{"compound": "Ni15Fe4Mn", "space_group": "P4/mmm", "system": "Cu on the Fe site (site 2 of 2), doped with 25% copper", "method": "r²SCAN", "lattice parameter a [Å]": 3.523, "c-axis length [Å]": 17.52, "average distance from the dopant site to its 12 nearest neighbors [Å]": 2.487, "volume change per atom [%]": -0.353}
{"compound": "SrCuCrS3", "space_group": "P21/m", "method": "r²SCAN", "lattice parameter a [Å]": 7.566, "b-axis lattice constant [Å]": 3.744, "c-axis length [Å]": 8.468}
{"compound": "Ni2Zr2Sb", "space_group": "P4/mbm", "method": "r²SCAN", "lattice parameter a [Å]": 6.823, "c-axis length [Å]": 3.688, "D_calc [g/cm^3]": 8.156, "avg. NN distance rNN [Å]": 2.594, "min. internuclear distance [Å]": 2.421}
{"compound": "Sn2Li2Se3", "space_group": "P-1", "system": "Ga on the Sn site, sublattice concentration 1/10", "method": "r²SCAN", "lattice parameter a [Å]": 4.260, "b-axis lattice constant [Å]": 6.674, "c-axis length [Å]": 7.024, "average distance from the dopant site to its 5 nearest neighbors [Å]": 2.961, "volume change per atom [%]": -1.963}
{"compound": "Ni3Pt13", "space_group": "Amm2", "system": "Au on the Ni site (next to 2 Ni and 10 Pt), sublattice concentration 1/6", "method": "PBEsol", "lattice parameter a [Å]": 7.718, "b-axis lattice constant [Å]": 7.743, "c-axis length [Å]": 7.752, "average distance from the dopant site to its 12 nearest neighbors [Å]": 2.771, "volume change per atom [%]": 1.269}
{"compound": "Hf2Pd3In", "space_group": "P-3m1", "system": "Cd substituting for In, 1 in 6", "method": "r²SCAN", "lattice parameter a [Å]": 4.644, "c-axis length [Å]": 11.47, "average distance from the dopant site to its 14 nearest neighbors [Å]": 3.050, "volume change per atom [%]": -0.186}
{"compound": "CaRhSi", "space_group": "P4/nmm", "method": "r²SCAN", "lattice parameter a [Å]": 4.110, "c-axis length [Å]": 6.937}
{"compound": "Ir7Nb5", "space_group": "Pmm2", "system": "Ag on the Ir site (site 5 of 5), sublattice concentration 1/14", "method": "r²SCAN", "lattice parameter a [Å]": 2.832, "b-axis lattice constant [Å]": 13.72, "c-axis length [Å]": 4.841, "average distance from the dopant site to its 12 nearest neighbors [Å]": 2.819, "volume change per atom [%]": 0.660}
{"compound": "D022 InPd3", "system": "Al on the In site, sublattice concentration 1/8", "method": "r²SCAN", "lattice parameter a [Å]": 4.112, "c-axis length [Å]": 7.481, "average distance from the dopant site to its 12 nearest neighbors [Å]": 2.772, "volume change per atom [%]": -1.077}
{"compound": "ordered In0.5Ga0.5Sb", "space_group": "Pm", "method": "r²SCAN", "lattice parameter a [Å]": 7.787, "b-axis lattice constant [Å]": 4.484, "c-axis length [Å]": 11.01}
{"compound": "La2ScIr4Ga3", "space_group": "C222", "system": "Sr substituting for La, 1 in 6", "method": "r²SCAN", "lattice parameter a [Å]": 6.008, "b-axis lattice constant [Å]": 6.013, "c-axis length [Å]": 10.82, "average distance from the dopant site to its 17 nearest neighbors [Å]": 3.386, "volume change per atom [%]": 0.067}
{"compound": "ZnMoO4", "space_group": "P2/c", "system": "Hg substituting for Zn, 1 in 4", "method": "r²SCAN", "lattice parameter a [Å]": 4.768, "b-axis lattice constant [Å]": 5.851, "c-axis length [Å]": 4.926, "average distance from the dopant site to its 6 nearest neighbors [Å]": 2.288, "volume change per atom [%]": 5.076}
{"compound": "InSeS", "space_group": "P2_1/c", "system": "Cd on the In site, sublattice concentration 1/8", "method": "r²SCAN", "lattice parameter a [Å]": 5.431, "b-axis lattice constant [Å]": 8.614, "c-axis length [Å]": 6.761, "average distance from the dopant site to its 5 nearest neighbors [Å]": 2.684, "volume change per atom [%]": -0.767}
{"compound": "BiMgS2Br", "space_group": "C2/m", "method": "HSE06", "lattice parameter a [Å]": 12.77, "b-axis lattice constant [Å]": 3.920, "c-axis length [Å]": 9.627, "D_calc [g/cm^3]": 5.200, "avg. NN distance rNN [Å]": 2.587, "conventional unit-cell parameter β [deg]": 91.56}
{"compound": "Na3N", "space_group": "Pm-3m", "system": "O substituting for N, 1 in 8", "method": "r²SCAN", "lattice parameter a [Å]": 4.697, "average distance from the dopant site to its 6 nearest neighbors [Å]": 2.343, "volume change per atom [%]": -0.787}
{"compound": "Fe2LuSi2", "space_group": "I4/mmm", "method": "r²SCAN", "lattice parameter a [Å]": 3.906, "c-axis length [Å]": 9.314, "experiment": "a = 3.875, c = 9.869 Å (powder X-ray diffraction)"}